Formula	Symmetry	Case	Theory	Remark	Maximum zone-center phonon frequency (no LO-TO splitting) [cm⁻¹]	experimental value
LuLa3S6	P3m1	-	PET-OMAD-S+D3(BJ) (machine-learned potential)	doubtful: it relaxed to a cell whose proportions differ from the given one's by over 8%; without LO-TO splitting	273	-
zinc blende GaN	-	+4.5% shear strain between [110] and [001]	PBEsol+D3(BJ)	without LO-TO splitting	561	unstrained GaN (F-43m): highest zone-centre phonon = 552 cm⁻¹
Cd2Ge2P3Sb	C2	-	PBEsol	without LO-TO splitting	362	-
Pt2Ti2Ca	I4/mmm	on the lattice of CaZr2Pt2	PET-OMat-S (machine-learned potential)	without LO-TO splitting	226	-
SnGe2Se6	C2/m	-	r2SCAN+rVV10	doubtful: it relaxed to a cell whose proportions differ from the given one's by over 8%; without LO-TO splitting	282	-
Ga6InP5As2	R3m	-	PET-OMat-S (machine-learned potential)	without LO-TO splitting	362	-
B2 AlFe	-	-	HSE06	without LO-TO splitting	336	-
Ga2InP3	I-4m2	-	GFN1-xTB (tight binding)	without LO-TO splitting	348	-
ZnCuAl	Ama2	-	PBEsol	without LO-TO splitting	308	-
SnCu3	I4/mmm	-	MACE-MPA-0 (machine-learned potential)	without LO-TO splitting	196	-
RbNaSn2Cl6	R3	-	r2SCAN	without LO-TO splitting	269	-
Zn2SnCdTe4	C2/m	+3% biaxial strain in the (010) plane, other dimensions held	r2SCAN	without LO-TO splitting	134	-